Calculated properties

Ti3Nb3Al2C4 in P-3m1, +2% biaxial strain in the (0001) plane / PET-OMAD-S (machine-learned potential) / V/N 13.2 A^3/atom
rhombohedral Ti2Zr2CN3 in R-3m / WC / electronic DOS in a window of about ±0.2 eV centered on the Fermi energy 0.341 states/eV per atom
orthorhombic Nb4Ta in Fmmm / DFT-PBE / electronic DOS in a window of about ±0.2 eV centered on the Fermi energy 1.486 states/eV per atom
orthorhombic AlGaIn2As4 in Pmm2, under biaxial strain of -1.6% in the (100) plane / DFT-HSE06 / theoretical band gap 1.16 eV
trigonal SnCdCu2O4 in P-3m1, -2% [1-100] uniaxial strain / DFT-PBEsol / lattice parameter a 3.365 Å / cell parameter along the c axis 11.55 Å / D_calc 6.110 g/cm^3 / mean nearest-neighbour distance 1.897 Å / smallest first-neighbour distance of tin 2.196 Å / longest Sn bond length in the first coordination shell 2.215 Å
hexagonal CuCo in P63/mmc, under biaxial strain of +1.5% in the (0001) plane / DFT-PBEsol / lattice parameter a 2.500 Å / cell parameter along the c axis 8.262 Å / D_calc 9.098 g/cm^3 / mean nearest-neighbour distance 2.500 Å / smallest first-neighbour distance of copper 2.500 Å / longest Cu bond length in the first coordination shell 2.520 Å
TaRuRhCo in Pmmm, -3% uniaxial strain along [010] / DFT-PBE / theoretical band gap 0.00 eV
trigonal Zn6SeS2Te3 in P31m, under biaxial strain of +0.8% in the (0001) plane / DFT-PBEsol / lattice parameter a 7.102 Å / cell parameter along the c axis 6.659 Å / D_calc 5.242 g/cm^3 / mean nearest-neighbour distance 2.426 Å / smallest first-neighbour distance of zinc 2.319 Å / longest Zn bond length in the first coordination shell 2.630 Å
PbO, sheet, -0.5% biaxial strain in its plane / AM05 / lowest optical-branch frequency at the BZ center (negative for an imaginary mode) 78.20 cm-1
Ir2ZnSi2 in P-3m1, +1.5% biaxial strain in the (0001) plane / DFT-PBE (remark: doubtful) / cell parameter along the c axis 5.256 Å
monoclinic NiPt3GeSi3 in Pm, uniaxially strained by +2% along [100], zero transverse strain / DFT-PBEsol / mean nearest-neighbour distance 2.390 Å / smallest first-neighbour distance of germanium 2.395 Å / longest Ge bond length in the first coordination shell 2.817 Å
Bi2Sb2Se3Te3 in Cm, +1.12% shear strain between [001] and [010] / PET-OMAD-S+D3(BJ) (machine-learned potential) / elastic strain energy 0.243 meV per atom / shear stress 0.256 GPa
monoclinic SnTiSi2O8 in C2 / rSCAN (remark: doubtful: it includes the strain energy of another functional's geometry) / E_form -2.62 eV/atom
hexagonal BN in P-6m2, under biaxial strain of -1.5% in the (0001) plane / rev-vdW-DF2 / elastic strain energy 14.32 meV per atom / direction-averaged in-plane stress σ_ip (positive for tension) -17.60 GPa
cubic CoTi in Pm-3m, under biaxial strain of +0.75% in the (001) plane / DFT-PBEsol / electronic DOS in a window of about ±0.2 eV centered on the Fermi energy 1.125 states/eV per atom / avg. Fermi velocity v_F 3.141 10⁵ m/s / spin polarization P close to the Fermi level 12.98 % / maximum local spin moment 0.744 Bohr magnetons / elastic strain energy 0.807 meV per atom / direction-averaged in-plane stress σ_ip (positive for tension) 1.637 GPa
tetragonal ZrPbO3 in I4/m / DFT-PBE / D_calc 6.402 g/cm^3 / mean nearest-neighbour distance 2.041 Å / lattice parameter a 13.41 Å / cell parameter along the c axis 3.994 Å / mean bond length between the Zr site and its 4 nearest neighbours 2.026 Å; vs experimental value: ZrPbO3 (Pbam): density = 8.3 g/cm³
orthorhombic Ni5Pd4Fe2Mn in Pmm2, under biaxial strain of -1% in the (001) plane / DFT-PBEsol / longest Ni bond length in the first coordination shell 2.692 Å / lattice strain Δd/d_0 of the (001) planes 1.167 %
HgCdSe2 in P3m1 / PBE+D3 / lowest optical-branch frequency at the BZ center (negative for an imaginary mode) 20.75 cm-1
cubic WCaBa2O6 in Fm-3m, under biaxial strain of +0.8% in the (001) plane / DFT-PBEsol / D_calc 6.614 g/cm^3 / mean nearest-neighbour distance 2.172 Å / smallest first-neighbour distance of calcium 2.253 Å / longest Ca bond length in the first coordination shell 2.291 Å / lattice strain Δd/d_0 of the (001) planes -0.394 %
monoclinic TaZrSi4 in C2/m / DFT-r2SCAN / V/N 15.8 A^3/atom
hexagonal AlTi6SiC4 in P-6m2, +2% [1-100] uniaxial strain / DFT (LDA) / electronic DOS in a window of about ±0.4 eV centered on the Fermi energy 0.325 states/eV per atom
tetragonal TiHfSe4 in P-4m2 / DFT-PBE / D_calc 6.590 g/cm^3 / mean nearest-neighbour distance 2.627 Å / lattice parameter a 4.542 Å / cell parameter along the c axis 6.622 Å / mean bond length between the Se site and its 2 nearest neighbours 2.627 Å
rhombohedral ZnSiS3 in R3c, -1% [0001] uniaxial strain / PBE+D3 / theoretical lowest direct bandgap 0.592 eV
trigonal Pt2SnS6 in P-31m, under biaxial strain of +2% in the (0001) plane / SevenNet-l3i5+D3(BJ) (machine-learned potential) / V/N 19.9 A^3/atom
cubic Pb4C3Ge in P-43m / DFT (LDA) / incompressibility 86 GPa
trigonal MoTaSe3Te in P3m1 / rev-vdW-DF2 / V/N 22.5 A^3/atom
PtNiSi2 in Pmc21, +2% uniaxial strain along [010], other dimensions held / DFT-PBE / mean nearest-neighbour distance 2.353 Å / smallest first-neighbour distance of platinum 2.404 Å / longest Pt bond length in the first coordination shell 2.876 Å
monoclinic Ni3CoGe2Si2 in Pm / DFT-PBEsol / V/N 12.3 A^3/atom
33R-SiC in R3m, -3% uniaxial strain along [11-20] / DFT-PBEsol / V/N 10.1 A^3/atom; vs experimental value: unstrained SiC (P3m1): volume = 10.34 Å³/atom (diffraction)
trigonal In4Te2SeS in P3m1 / MACE-MPA-0+D3(BJ) (machine-learned potential) / E_form -0.38 eV/atom
rock-salt NaF, +2% [110] uniaxial strain / PBE0@PBE / theoretical lowest direct bandgap 8.936 eV; vs experimental value: unstrained NaF (Fm-3m): band gap = 11.5 eV
Bi2O2Se in I4/mmm / DFT-PBE / lattice parameter a 3.930 Å / cell parameter along the c axis 12.41 Å / D_calc 9.167 g/cm^3 / mean nearest-neighbour distance 2.540 Å; vs experimental value: a = 3.88, c = 12.16 Å (tetragonal layered)